Computed values

According to DFT (LDA), CaAl2Si2O7(OH)2·H2O (space group Cmcm, No. 63) has a volume of 8.6 Å³/atom. Measurements on it find a volume of 8.89 Å³/atom (296 K, diffraction).

According to PBE0, α-MoSi2 (space group I4/mmm) has an elastic constant C33 of 563 GPa, an elastic constant C44 of 226 GPa and an elastic constant C66 of 213 GPa. When it is measured, the C33 is 514.5 GPa, the C44 is 207 GPa (C11b, single crystal, 0 K values) and the C66 is 193.6 GPa.

According to r2SCAN+D4, Cs (space group Im-3m) has a volume of 122.1 Å³/atom. When it is measured, the volume is 110.45 Å³/atom (5 K, diffraction).

According to DFT-PBE, hexagonal yttrium orthoaluminate has a formation energy of -3.23 eV/atom. Experimentally, YAlO3 (perovskite, Pnma) has a formation enthalpy of -1813.4 kJ/mol (298 K).

According to DFT (r2SCAN), thulium orthoferrite (TmFeO3) (space group Pnma, No. 62) (remark: 4f moments left out) has a spin moment of Fe of 3.79 μB.

According to PBE+D3, scheelite-type BaWO4 (space group I41/a) has an elastic constant C33 of 81.5 GPa, an elastic constant C44 of 27.3 GPa and an elastic constant C66 of 33.9 GPa.

At the HSE06, changed by as much as spin-orbit coupling changes the semilocal one level, CsCl-type thallium bromide (space group Pm-3m, No. 221) (lattice parameters and atomic positions from r2SCAN+rVV10) shows a calculated band gap of 1.70 eV. In the lab, it shows a band gap of 2.68 eV.

At the DFT (r2SCAN) level, silicon tetraiodide (SiI4) (space group Pa-3, No. 205) shows a volume of 46.6 Å³/atom. In experiments on it, the volume is 42.98 Å³/atom (diffraction).

At the r2SCAN0 level, potassium ytterbium tungstate (KYbW2O8) (space group C2/c, No. 15) shows a calculated least direct gap of 6.30 eV.

According to DFT (r2SCAN), BaV2O6·H2O (space group P212121) has a volume of 13.6 Å³/atom.

At the DFT (r2SCAN) level, Li2EuGeS4 (space group I-42m, No. 121) shows a spin moment of Eu of 6.85 μB.

According to AM05, elpasolite cesium silver antimony chloride has a calculated least direct gap of 2.29 eV.